Task: estimate the DFT-PBEsol result for the (100) facet of Au₃Sn₂Sb (C2/c) (film 10.2 angstroms in thickness).
Answer: work function 4.4 eV

Q: What does DFT-HSE06 give for neutral Pt on the Bi site in Pt₅SiBi (P4/mmm) (supercell size: 28 atoms) (remark: doubtful: the average over energy may be far from the value at the Fermi level itself, and can even change the other way)?
A: The mean density of states in a window of roughly ±0.4 eV centred on EF is 0.344 states/eV per atom.

Q: What does DFT-r2SCAN give for the (110) facet of LaAgZn₂ (Fm3̄m) (film 12.1 angstroms in thickness)?
A: The surface energy is 0.9 J/m².

Task: estimate the DFT-HSE06 result for the (101̄0) facet of Sc₂S (P6₃/mmc) (film 5.9 angstroms in thickness).
Answer: computed energy band gap 0.0 eV

Task: estimate the DFT-r2SCAN result for Hf₈NiGe₃ (P422).
Answer: volume 19 Å3/atom

Q: What does DFT-PBEsol give for Mn₃Al₈CdSi (P1) (near configuration) (remark: doubtful: the moment doesn't fit the electron count, so bands are partly filled on this k-mesh)?
A: The computed ε(lowest unoccupied) − ε(highest occupied) is 0.000 eV.

Q: What does r2SCAN+SOC give for ZrAuAl₂ (Cmcm)?
A: The mean density of states in a window of roughly ±0.2 eV centred on EF is 0.556 states/eV per atom.

Q: What does r2SCAN+D3(BJ)-ATM give for Hf substituting for Ta in Mg3TaPd4 (P4/mmm) (1 in 4)?
A: The mean density of states in a window of roughly ±0.4 eV centred on EF is 0.418 states/eV per atom.

Q: What does DFT-PBEsol give for substitutional Ti on the Mg site (site 2 of 2) in β-magnesium molybdate (1 out of 4)?
A: The reflectivity R(λ = 589 nm) is 10.87 %, the real part of the complex refractive index at 589 nm is 1.966, the optical extinction coefficient at a wavelength of 589 nm is 0.160, the real part of the complex refractive index at 193 nm is 2.079 and the optical extinction coefficient at a wavelength of 193 nm is 0.955.

Q: What does DFT-PBEsol give for substitutional Ga on the Si site in SrZnSi (P6₃/mmc) (1 out of 8)?
A: The energy of substitution is 0.4 eV.

Task: estimate the r2SCAN+D3(BJ)-ATM result for a neutral Xe interstitial in MgHfO₃ (magnesium hafnate) (R3̄) (70-atom supercell, elemental reference states) (remark: doubtful: the cell isn't fully relaxed).
Answer: defect formation energy 10.6 eV

Q: What does PET-MAD-S 1.6 (machine-learned potential) give for a neutral He interstitial in Ba2Pt4Ga3Sn (P-4m2) (30-atom cell, from the pure elements)?
A: The defect formation energy is 1.6 eV.

Task: estimate the DFT-r2SCAN result for Ti₂N₂S (Cmc2₁).
Answer: electron effective mass m* 0.95 m0

Task: estimate the PET-OMat-S (machine-learned potential) result for a neutral La vacancy in La2MnRh4Ge3 (P-4m2) (30-atom cell, from the pure elements) (remark: not the ground state).
Answer: defect formation energy 3.9 eV

Q: What does DFT-r2SCAN give for VRh (Cmmm)?
A: The volume is 13 Å3/atom.
Measurements on VRh (P4/mmm) find a volume of 13.58 Å³/atom (diffraction).

Q: What does BEEF-vdW give for Mg3AuZn2 (P4/mmm)?
A: The computed energy band gap is 0.0 eV.